First-principles data

hexagonal close-packed Ni, under biaxial strain of +3% in the (0001) plane, other dimensions fixed by PET-OMat-S (machine-learned potential) (remark: without LO-TO splitting) -> maximum zone-center phonon frequency (no LO-TO splitting) 267 1/cm
AlB2 in P6/mmm, -1.5% biaxial strain in the (0001) plane by GGA-PBE (remark: without LO-TO splitting) -> maximum zone-center phonon frequency (no LO-TO splitting) 1037 1/cm; vs lab value: unstrained AlB2 (hexagonal AlB2-type, P6/mmm): highest zone-centre phonon = 980 cm⁻¹ (Raman scattering)
TaTe2 (tantalum telluride), nanosheet, strained +1.5% along both in-plane axes by DFT-LDA (remark: without LO-TO splitting) -> maximum zone-center phonon frequency (no LO-TO splitting) 206 1/cm
Heusler LuCu2In in Fm-3m, under 10 GPa pressure by GGA-PBE (remark: without LO-TO splitting) -> maximum zone-center phonon frequency (no LO-TO splitting) 182 1/cm
matlockite-type LaOCl by MACE-MPA-0 (machine-learned potential) (remark: without LO-TO splitting) -> maximum zone-center phonon frequency (no LO-TO splitting) 439 1/cm
HfGeO4 in P-4m2 by rev-vdW-DF2 (remark: without LO-TO splitting) -> maximum zone-center phonon frequency (no LO-TO splitting) 725 1/cm
B1 InN by WC (remark: without LO-TO splitting) -> maximum zone-center phonon frequency (no LO-TO splitting) 273 1/cm; vs lab value: InN (F-43m): highest zone-centre phonon = 457 cm⁻¹ (film, Raman scattering)
FeCoPtRh intermetallic in Pmmm by SevenNet-0 (machine-learned potential) (remark: without LO-TO splitting) -> maximum zone-center phonon frequency (no LO-TO splitting) 188 1/cm
CdHgSTe in P3m1 by GGA-PBE (remark: without LO-TO splitting) -> maximum zone-center phonon frequency (no LO-TO splitting) 240 1/cm
cubic antiperovskite Ca3GeO in Pm-3m by DFT-LDA (remark: without LO-TO splitting) -> maximum zone-center phonon frequency (no LO-TO splitting) 378 1/cm
AlGaP2 (aluminum gallium phosphide) in P-4m2 by GFN1-xTB (tight binding) (remark: without LO-TO splitting) -> maximum zone-center phonon frequency (no LO-TO splitting) 369 1/cm
VSi in Cmmm by GGA-PBE (remark: without LO-TO splitting) -> maximum zone-center phonon frequency (no LO-TO splitting) 418 1/cm
B3N2P in P-6m2 by rev-vdW-DF2 (remark: without LO-TO splitting) -> maximum zone-center phonon frequency (no LO-TO splitting) 1530 1/cm
In4ScAlN6 in P3m1, at 20 GPa by PET-OMat-S (machine-learned potential) (remark: without LO-TO splitting) -> maximum zone-center phonon frequency (no LO-TO splitting) 819 1/cm
LuSi2TaO8 in I-4m2 by r²SCAN+D3(BJ)-ATM (remark: without LO-TO splitting) -> maximum zone-center phonon frequency (no LO-TO splitting) 1078 1/cm
NbAs in I41md by GGA-PBE (remark: without LO-TO splitting) -> maximum zone-center phonon frequency (no LO-TO splitting) 258 1/cm; vs lab value: highest zone-centre phonon = 268 cm⁻¹ (at room temperature, by Raman spectroscopy, on a single crystal)
Li2NiH4 (lithium nickel hydride) in I4/mmm by GGA-PBEsol (remark: doubtful; without LO-TO splitting) -> maximum zone-center phonon frequency (no LO-TO splitting) 1884 1/cm
YSc2N3 (yttrium scandium nitride) in Immm by rev-vdW-DF2 (remark: without LO-TO splitting) -> maximum zone-center phonon frequency (no LO-TO splitting) 554 1/cm
LiMg6InO8 (lithium magnesium indium oxide) in P4/mmm by PET-OMat-S+D3(BJ) (machine-learned potential) (remark: without LO-TO splitting) -> maximum zone-center phonon frequency (no LO-TO splitting) 663 1/cm
ScN (scandium nitride) in Fm-3m, with the lattice vectors of TiN by r2SCAN meta-GGA (remark: without LO-TO splitting) -> maximum zone-center phonon frequency (no LO-TO splitting) 461 1/cm; vs lab value: ScN (Fm-3m): highest zone-centre phonon = 340.7 cm⁻¹ (film, spectroscopic ellipsometry)
Zr3NbSe8 in Pmm2 by GFN1-xTB (tight binding) (remark: doubtful: it relaxed to a cell whose proportions differ from the given one's by over 8%; without LO-TO splitting) -> maximum zone-center phonon frequency (no LO-TO splitting) 247 1/cm
TiS2 (titanium sulfide) in P42/nmc, under 8 GPa pressure by GFN1-xTB (tight binding) (remark: without LO-TO splitting) -> maximum zone-center phonon frequency (no LO-TO splitting) 384 1/cm
SrAl2HfO6 (strontium aluminum hafnium oxide) in P4/mmm by MACE-MPA-0 (machine-learned potential) (remark: without LO-TO splitting) -> maximum zone-center phonon frequency (no LO-TO splitting) 827 1/cm
alpha-quartz-type AlPO4, with the lattice vectors of GaPO4 by GGA-PBEsol (remark: without LO-TO splitting) -> maximum zone-center phonon frequency (no LO-TO splitting) 1201 1/cm